DFT results

Crystal  Symmetry  System  observed  Functional  Remark  Result
Pb2SSe  P4/mmm  -  -  SevenNet-l3i5 (machine-learned potential)  -  atomic volume 28.6 Å³ per atom
Li2BiSbO6  P4/m  -  -  GGA-PBEsol  -  atomic volume 12.1 Å³ per atom
ZrTi3O8  C222  +1.5% biaxial strain in the (010) plane  -  GGA-PBE  -  atomic volume 12.5 Å³ per atom
ZnB2CSi  Pmn21  at 3 GPa  -  GGA-PBEsol  -  longest B–X distance (X = first-shell neighbor) 2.079 Å; ΔV/V -5.602 %
rock-salt indium nitride  Fm-3m  -  InN (P63mc): volume = 15.39 Å³/atom (diffraction)  LDA  -  atomic volume 12.2 Å³ per atom
SnSi4C5  I-4m2  -  -  PET-OMat-S (machine-learned potential)  -  K0 186 GPa
Fe3NiB4  Cm  -  -  r2SCAN+rVV10  -  electronic density of states near the Fermi level (within about 0.2 eV) 0.511 states/eV per atom; spin polarization near EF -40.22 %; maximum spin magnetic moment on a single atom 1.741 Bohr magnetons
ZrV3Si4  Pmm2  -  -  PET-OMat-S (machine-learned potential)  doubtful: it relaxed to a cell whose proportions differ from the given one's by over 8%  K0 142 GPa
Ti4Nb4C5  Cm  -  -  GGA-PBEsol  -  theoretical bandgap 0.00 eV
lithium sodium sulfate  P63  -  NaLiSO4 (hexagonal, P31c): density = 2.54 g/cm³  GGA-PBE  -  mass density 2.225 g/cm³; mean nearest-neighbour distance 1.685 Å; lattice parameter a 5.064 Å; lattice parameter c 8.469 Å; mean bond length between the Na site and its 9 nearest neighbours 2.849 Å
tungsten  -  -  bulk modulus = 323.2 GPa (300 K)  rev-vdW-DF2  -  K0 312 GPa
hexagonal-diamond germanium  -  -  highest zone-centre phonon = 299 cm⁻¹ (4-layer polytype, powder, Raman)  PET-MAD-S 1.6 (machine-learned potential)  without LO-TO splitting  highest optical phonon frequency at Γ 291 cm⁻¹
Li2Ga2SeTe3  Fmm2  -  -  GGA-PBEsol  -  mass density 5.239 g/cm³; mean nearest-neighbour distance 2.703 Å; lattice parameter a 6.546 Å; unit-cell parameter b 11.12 Å; lattice parameter c 10.72 Å; mean bond length between the Li site and its 10 nearest neighbours 3.265 Å
CaAl2HfO6  Imm2  -  -  HSE06@PBE  -  theoretical bandgap 6.05 eV
Al4AsP3  P-43m  +0.75% biaxial strain in the (111) plane  -  GGA-PBE  without LO-TO splitting  highest optical phonon frequency at Γ 411 cm⁻¹
rock-salt scandium nitride  -  +4.5% biaxial strain in the (001) plane  -  LDA  -  electronic density of states near the Fermi level (within about 0.2 eV) 0.029 states/eV per atom; E_strain 59.56 meV atom⁻¹; mean in-plane stress (negative in compression) 17.70 GPa
In5Ga3N8  P-4  -  -  GFN1-xTB (tight binding)  without LO-TO splitting  highest optical phonon frequency at Γ 483 cm⁻¹
Ni2CuPb  P3m1  -  -  PET-OMat-S (machine-learned potential)  -  elastic constant C11 174.7 GPa; elastic constant C12 110.1 GPa; elastic constant C13 90.63 GPa; elastic constant C33 184.9 GPa; elastic constant C44 11.22 GPa
moissanite-6H (silicon carbide)  -  -1.2% biaxial strain in the (11-20) plane  unstrained SiC (6-layer polytype, P63mc): volume = 10.36 Å³/atom (diffraction)  GGA-PBEsol  -  atomic volume 10.1 Å³ per atom
Cu4ClI3  Cm  at 1 GPa  -  vdW-DF  -  atomic volume 28.6 Å³ per atom
Ti3W2VN6  Amm2  -  -  LDA  doubtful: it includes the strain energy of another functional's geometry  ΔHf -1.49 eV per atom
NaCl-type hafnium carbide  -  -3% uniaxial strain along [001]  -  r²SCAN  -  frequency of the lowest Γ-point optical mode (negative values denote imaginary frequencies) 395.2 cm⁻¹
InAl3O6  R-3  -  -  r2SCAN+D3(BJ)-ATM  -  ΔHf -2.89 eV per atom
BaPbZr2O6  Pmm2  +1.5% uniaxial strain along [001]  -  MACE-MPA-0 (machine-learned potential)  -  E_strain 1.414 meV atom⁻¹; uniaxial stress (+ tensile, − compressive) 1.824 GPa
Al3BN4  P3m1  -  -  LDA  -  atomic volume 9.1 Å³ per atom
ReMoO6  P21/m  on the lattice of WMoO6  -  GGA-PBE  -  mean nearest-neighbour distance 1.822 Å; mean bond length between the Re site and its 5 nearest neighbours 1.866 Å
In3AlO6  R3  -  -  GGA-PBEsol  -  orientationally averaged effective hole mass (harmonic average) 2.451 m_0
KF  Fm-3m  -  band gap = 10.9 eV  HSE06@PBE  -  theoretical bandgap 8.08 eV
Li8VO6  R-3  on the lattice of Li8HfO6  -  GGA-PBE  -  maximum spin magnetic moment on a single atom 0.982 Bohr magnetons
rhombohedral bismuth ferrite  -  -0.75% biaxial strain in the (0001) plane  unstrained BiFeO3 (rhombohedrally distorted perovskite, R3c): ordered moment = 4.11 μB (single crystal, for Fe)  GGA-PBE  -  orientationally averaged effective hole mass (harmonic average) 3.023 m_0; maximum spin magnetic moment on a single atom 3.693 Bohr magnetons; E_strain 1.429 meV atom⁻¹; mean in-plane stress (negative in compression) -2.144 GPa
tantalum pentoxide  Cmmm  -  Ta2O5 (phase not stated): electronic permittivity = 4.8, refractive index = 2.28 (at 400 nm)  r²SCAN  -  frequency of the lowest Γ-point optical mode (negative values denote imaginary frequencies) -34.33 cm⁻¹; mean clamped-ion dielectric constant 4.885; long-wavelength refractive index n∞ averaged over polarisation directions 2.210
HfSiC2  R3m  -  -  PET-OMAD-S (machine-learned potential)  -  ΔHf 0.00 eV per atom